Calculations on wurtzite boron phosphide with LAK (remark: without LO-TO splitting) yield a maximum zone-center phonon frequency (no LO-TO splitting) of 824 cm-1. In experiments on BP (zinc blende, F-43m), the highest zone-centre phonon is 794 cm⁻¹ (300 K, Raman scattering).

Calculations on Ca2HfTeO6 (space group C2/m) with SevenNet-l3i5 (machine-learned potential) (remark: without LO-TO splitting) yield a maximum zone-center phonon frequency (no LO-TO splitting) of 685 cm-1.

With PET-MAD-S 1.6 (machine-learned potential), we obtain for tetragonal C1 Hf1 N1 Ti1 (space group P4/mmm) (-1% biaxial strain in the (001) plane) (remark: without LO-TO splitting) a maximum zone-center phonon frequency (no LO-TO splitting) of 625 cm-1.

Calculations on tetragonal Ba2 Hf3 O9 Sr1 (space group P4/mmm) with DFT (r2SCAN) (remark: without LO-TO splitting) yield a maximum zone-center phonon frequency (no LO-TO splitting) of 788 cm-1.

With DFT (PBE), we obtain for cubic strontium stannate (remark: without LO-TO splitting) a maximum zone-center phonon frequency (no LO-TO splitting) of 633 cm-1.

With MACE-MPA-0 (machine-learned potential), we obtain for orthorhombic Al5 Cu1 (space group Amm2) (remark: without LO-TO splitting) a maximum zone-center phonon frequency (no LO-TO splitting) of 286 cm-1.

With PET-MAD-S 1.6 (machine-learned potential), we obtain for BaSrCl4 (space group P4/mmm) (remark: without LO-TO splitting) a maximum zone-center phonon frequency (no LO-TO splitting) of 206 cm-1.

With PET-OMAD-S (machine-learned potential), we obtain for rhombohedral ordered GaP0.5Sb0.5 (space group R3m) (remark: without LO-TO splitting) a maximum zone-center phonon frequency (no LO-TO splitting) of 338 cm-1.

Calculations on rhombohedral ordered PbS0.5Se0.5 (space group R-3m) (+1.5% biaxial strain in the (0001) plane) with DFT (PBEsol) (remark: without LO-TO splitting) yield a maximum zone-center phonon frequency (no LO-TO splitting) of 185 cm-1.

With DFT (PBEsol), we obtain for NbSF2 (space group P4/mmm) (-4.5% biaxial strain in the (001) plane) (remark: without LO-TO splitting) a maximum zone-center phonon frequency (no LO-TO splitting) of 724 cm-1.

Calculations on CsCl-type ruthenium aluminide (+2.4% biaxial strain in the (001) plane, other dimensions held) with MACE-MPA-0 (machine-learned potential) (remark: without LO-TO splitting) yield a maximum zone-center phonon frequency (no LO-TO splitting) of 258 cm-1.

Calculations on titanium dioxide-II (-0.5% uniaxial strain along [001]) with GFN1-xTB (tight binding) (remark: without LO-TO splitting) yield a maximum zone-center phonon frequency (no LO-TO splitting) of 707 cm-1. When unstrained TiO2 (rutile, P42/mnm) is measured, the highest zone-centre phonon is 826 cm⁻¹ (B2g, highest Raman-active mode).

Calculations on B2 cobalt aluminide (space group Pm-3m) (at 6 GPa) with AM05 (remark: without LO-TO splitting) yield a maximum zone-center phonon frequency (no LO-TO splitting) of 368 cm-1.

Calculations on orthorhombic N4 Sn1 Zr2 (space group Imma) with PET-MAD-S 1.6 (machine-learned potential) (remark: without LO-TO splitting) yield a maximum zone-center phonon frequency (no LO-TO splitting) of 810 cm-1.

Calculations on tetragonal In2 S2 Te1 (space group I4/mmm) with PET-OMat-S (machine-learned potential) (remark: doubtful: it relaxed to a cell whose proportions differ from the given one's by over 8%; without LO-TO splitting) yield a maximum zone-center phonon frequency (no LO-TO splitting) of 217 cm-1.

Calculations on orthorhombic titanium orthosilicate (space group Cmmm) with PBEsol+U (remark: without LO-TO splitting) yield a maximum zone-center phonon frequency (no LO-TO splitting) of 855 cm-1.